Simulation summary

Compound	Symmetry	System	Method	Remark	Result	experimental value
hexagonal delafossite CuScO₂	-	temperature: 300	Boltzmann equation in r²SCAN+U	-	directionally averaged κ_L at 300 K (BTE, r2SCAN+U) 27.23 W m-1 K-1; lattice thermal conductivity κ_l along the lowest-conductivity direction, calculated with r²SCAN+U at 300 K 22.1 W m-1 K-1; mean relative phonon linewidth at 300 K (BTE, r2SCAN+U) 1.28 %; proportion of κ_lat due to intermode phonon tunnelling at 300 K (Boltzmann transport, r²SCAN+U) 0.83 %	-
rock-salt CoO	Fm3̄m, cubic	-	r²SCAN+U	-	magnetic moment 0.00 Bohr magnetons per atom	-
CuTeSeI	P2₁/c, monoclinic	temperature: 300	Boltzmann equation in PET-MAD, on a structure that the potential relaxed and DFT didn't	-	coherence (tunnelling) conductivity normalised to total κ_L at 300 K (BTE, MLIP force constants) 6.33 %; four-phonon scattering fraction for heat-carrying phonons at 300 K (BTE, MLIP) 10.6 %; MLIP-BTE mean free path Λ_50 at 50% thermal conductivity accumulation at 300 K 18.1 nm; κ_lat (a axis, 300 K, MLIP-BTE) 1.27 W m-1 K-1; κ_L along b at 300 K (BTE, MLIP) 1.22 W m-1 K-1; lattice thermal conductivity κ_L in the c direction at 300 K from the phonon BTE with a machine learning interatomic potential 0.53 W m-1 K-1	-
AlAsO₄	I4₁md, tetragonal	temperature: 300, grain: 20, mass of: Al, mass: 74.9	Boltzmann equation in r²SCAN, with Al's mass set to 74.9	-	mean LTC at 300 K and 20 nm grain size from BTE calculations with the r2SCAN meta-GGA after changing one element's atomic mass 8.90 W m-1 K-1	-
ScIr3B	Pm-3m	(111) surface	r²SCAN+rVV10	-	γ_surf 2.48 J m-2	-
Ba₄Sr₄PbFe₄Hf₂O₁₆Br₆	Pmna, orthorhombic	-	HSE06 hybrid DFT	without spin-orbit coupling	N_v*K* for holes (HSE06) 2.2; HSE06 hole effective mass along the lightest direction 0.22 m_0; smallest HSE06-calculated vertical energy distance from the hole band to the next band near the VB edge 0.85 eV; assured HSE06 complexity factor for holes 2.2; assured hole density-of-states effective mass (HSE06) 0.61 m_0	-
Ta₂Nb₄InSn	Pmmm, orthorhombic	-	DFT (PBEsol)	-	magnetic moment 0.00 Bohr magnetons per atom	-
LiMnCrO₄	P4₁22, tetragonal	-	r²SCAN+U	-	density ρ 4.30 g/cc; energy above the lowest-energy combination of other phases -38 meV per atom	-
Bi(IO₃)(SO₄)	P2₁/c, monoclinic	-	r²SCAN+rVV10	-	maximum phonon frequency ω_max at the Gamma point (no NAC) 1179 cm-1; differential Raman cross-section per unit volume of the most intense peak between 700 and 1400 cm⁻¹ 619.1 10⁻⁹ per cm and steradian; area of the dominant Raman band in the 700–1400 cm⁻¹ window normalised to the whole-spectrum area 20 %; total Raman scattering efficiency in the 700–1400 cm⁻¹ range (excluding LO modes) 1362.8 10⁻⁹ per cm and steradian	-
KBa₃Mn₆Ga₂As₈	P3̄m1, trigonal	-	r2SCAN meta-GGA	-	formation enthalpy -0.79 eV per atom	-
Ta2Fe3AlSb	R3m	-	HSE06 hybrid DFT	-	calculated minimum vertical gap between the valence and conduction bands 1.39 eV	-
K₅Na₂LiSi₈	P2₁2₁2₁, orthorhombic	-	HSE06 hybrid DFT	-	calculated band gap 2.23 eV	-
Cs3GaS3	C2/m	-	r2SCAN meta-GGA	-	magnetic moment 0.00 Bohr magnetons per atom	-
GeSi₃C₄	I4̄2m, tetragonal	temperature: 300, grain: 20	r2SCAN meta-GGA	-	c-axis κ_lat at 300 K from first-principles Boltzmann transport (r²SCAN) 177.28 W m-1 K-1	-
Ra₂BaCoO₄(O₂)	P1̄, triclinic	-	r²SCAN+U	-	atomic volume 18.6 Å3/atom	-
SnVO₂	R3̄m, rhombohedral	-	r2SCAN meta-GGA	the magnetic order is undecided	magnetic moment 0.00 Bohr magnetons per atom	-
Ti₂PTe₂	R3̄m, rhombohedral	spin-orbit: if heavy	Ziman's formula (on r²SCAN's electron-phonon coupling, with PBEsol's spin-orbit correction)	-	d ln ρ_e-ph/dT at T = 300 K (r2SCAN, SOC-corrected where applicable) 0.379 % per K	-
LiMgB₂H	R3m, rhombohedral	-	DFT (PBEsol)	-	density ρ 1.86 g/cc; energy above the lowest-energy combination of other phases 111 meV per atom; total density of states (TDOS) at E_F 0.22 per eV per atom	-
Nd₃ON₂	P3̄m1, trigonal	-	r2SCAN meta-GGA	-	formation enthalpy -1.90 eV per atom	-
V2BeC2	P63/mmc	-	r2SCAN meta-GGA	-	magnetic moment 0.00 Bohr magnetons per atom	-
Cd2Te3O8	C2/c	temperature: 300	r2SCAN meta-GGA	-	c-axis κ_lat at 300 K from first-principles Boltzmann transport (r²SCAN) 1.49 W m-1 K-1	-
RbLi₆SbO₆	R3̄m, rhombohedral	-	r2SCAN meta-GGA	-	compression modulus 98 GPa	-
Ti₂NbWO₈	P2/m, monoclinic	-	r²SCAN+U	-	density ρ 6.28 g/cc	-
WTeSe	P3̄m1, trigonal	-	r²SCAN+rVV10	-	compression modulus 46 GPa	-
Be5CO5	Pmn21	-	r2SCAN meta-GGA	-	magnetic moment 0.00 Bohr magnetons per atom	-
Cu2SiO3	Cmc21	-	r2SCAN meta-GGA	-	r2SCAN phonon thermal conductivity κ_ph in the direction of best heat conduction at 300 K 4.74 W m-1 K-1	-
TcAlSi	P4/nmm, tetragonal	-	r2SCAN meta-GGA	-	calculated minimum vertical gap between the valence and conduction bands 1.16 eV	-
BiScO₄	P2/c, monoclinic	-	HSE06 hybrid DFT	-	formation enthalpy -1.97 eV per atom	-
HfGeSi	Cmcm, orthorhombic	-	optB86b-vdW	-	density ρ 9.08 g/cc; energy above the lowest-energy combination of other phases 8 meV per atom; total density of states (TDOS) at E_F 0.24 per eV per atom	-
Ba₂Sn	Fm3̄m, cubic	-	r²SCAN+rVV10	-	formation enthalpy -0.72 eV per atom	-
Hf₂TiO₆	I4₁/a, tetragonal	-	r²SCAN with the gap of HSE06, with independent particles	-	maximum principal long-wavelength index of refraction 2.20; oscillator energy in the single-oscillator model of refractive index dispersion 9.3 eV	-
P₂O₅	Pnma, orthorhombic	-	r2SCAN meta-GGA	-	atomic volume 9.3 Å3/atom	P2O5 (R3c): volume = 14.59 Å³/atom (diffraction)